According to DD-r2SCANH with spin-orbit coupling, Ca₈PtGe₁₅O₄₀ [Cm] has a calculated band gap of 4.26 eV.

According to DFT-HSE06, Hg₈Cd₇PdO₁₆ [P1̄] has a calculated band gap of 1.62 eV.

At the DFT-HSE06 level, GaGe₂P [Pmm2] shows a calculated band gap of 0.00 eV.

At the an optimally tuned hybrid with spin-orbit coupling level, CaMg₂Zr₃N₆ [P3̄m1] shows a calculated band gap of 1.68 eV.

At the DFT-HSE06 level, HfGe2O6 [C2/c] shows a calculated band gap of 5.92 eV.

According to DFT-HSE06, Cs2NaY4CuTa8O28 [C2] has a calculated band gap of 3.08 eV.

According to DFT-HSE06, Ge [R3̄m] has a calculated band gap of 0.00 eV.

At the DFT-HSE06 level, BiMgTeI₃ [P3m1] shows a calculated band gap of 2.18 eV.

According to r2SCAN+rVV10, Ag₈Hg₄Sn₃MoTe₈Se₈ [C2] has a calculated band gap of 0.00 eV.

At the DFT-HSE06 level, InAs [Pbam] shows a calculated band gap of 0.43 eV. In experiments on InAs (phase not stated), the band gap is 0.36 eV (typical value).

According to DFT-HSE06, ThOs₂P₂ [P3₂21] has a calculated band gap of 0.65 eV.

According to DFT-HSE06, Ba₂AgAsSe [P6₃/mmc] has a calculated band gap of 1.12 eV.

At the TASK level, GaAl₃O₆ [R3] shows a calculated band gap of 6.95 eV. Experimentally, GaAl3O6 (alloy, R-3c) has a band gap of 7.88 eV (film, XPS energy-loss onset).

At the DFT-HSE06 level, Nb₂Mo₂O₁₁ [P2₁2₁2] shows a calculated band gap of 3.00 eV.

According to DFT-r2SCAN, K₆Ir₂O₉ [Cm] has a calculated band gap of 0.65 eV.

According to r2SCAN+rVV10, Bi₃₁TcAs₁₆S₃₂ [Pm] has a calculated band gap of 0.27 eV.